Q: What does an optimally tuned hybrid (PBE-based) give for Cu2B2SeS3 (C2)?
A: The tuned share of exact exchange at short range is 24.6 % and the spread of the Wannier function that it's tuned on is 3.93 Å².

Task: estimate the PBEsol result for LaMg2P2 (P-3m1).
Answer: shear modulus 47 GPa and Young's modulus 115 GPa

Task: estimate the r2SCAN+rVV10 result for TbRhO3 (Pnma).
Answer: bulk modulus 215 GPa

Q: What does a fit to the RPA's screening (on r2SCAN's bands) give for Ga2TeS2 (I41md)?
A: The inverse range of the screening is 1.21 Å⁻¹.

Task: estimate the r²SCAN result for Sc2Tc3Si4 (P2_1/c).
Answer: computed band gap 0.00 eV

Q: What does r2SCAN+rVV10 give for Pb5Te6 (C2/m)?
A: The net magnetic moment is 0.00 μB/atom.

Task: estimate the r²SCAN result for CaBe2Ge2-type SmNi2As2.
Answer: spread of the superconducting gap over the Fermi surface in r2SCAN, with any correction for spin-orbit coupling 151 %, London penetration depth without defects in r2SCAN, with any correction for spin-orbit coupling 60 nm, coherence length without defects in r2SCAN, with any correction for spin-orbit coupling 827 nm, product of λ and the phonons' mean square energy in r2SCAN, with any correction for spin-orbit coupling 93 meV² and logarithmic mean energy of the phonons that couple 10.9 meV

Q: What does HSE06, of the electrons alone, at long wavelengths give for ferroelectric SrBi2Ta2O9?
A: The refractive index is 2.190 and the birefringence is 0.025.
When SrBi2Ta2O9 (Cmc21) is measured, the refractive index is 2.25 (film, at 1064 nm).

Q: What does BEEF-vdW give for Zr5Sb3O (P6_3/mcm) (compare: mixture)?
A: The formation energy in BEEF-vdW is -1.063 eV per atom, the spread of the formation energy over BEEF-vdW's ensemble is 0.144 eV per atom, the spread of the energy above the mixture of its competing phases is 19 meV per atom and the share of the ensemble in which it lies below the mixture of its competing phases is 0.00 %.

Q: What does HSE06 give for BaCuSF (P4/nmm)?
A: The computed least direct gap is 2.83 eV, the density is 5.45 g/cm³ and the energy above competing phases is -8 meV/atom.
Measurements on BaCuSF (P4/nmm) find an optical gap of 3.2 eV (at about 300 K).

Q: What does HSE06 give for BaSr3Ti4O12 (I4mm)?
A: The volume is 12.1 Å³/atom.

Q: What does the Bethe-Salpeter equation (on r2SCAN's bands) give for NH4Br phase IV?
A: The binding energy of the lowest singlet exciton by the Bethe-Salpeter equation is 0.544 eV, the height of the lowest singlet exciton above the lowest triplet is 94.7 meV, the best-polarised oscillator strength of the first bright exciton is 7.2 per nm³, the total oscillator strength of the first bright exciton is 7.21 per nm³, the separation of the lowest singlet from the first that isn't dark is 0.000 meV and the height of the first bright exciton above the lowest singlet is 0.000 meV.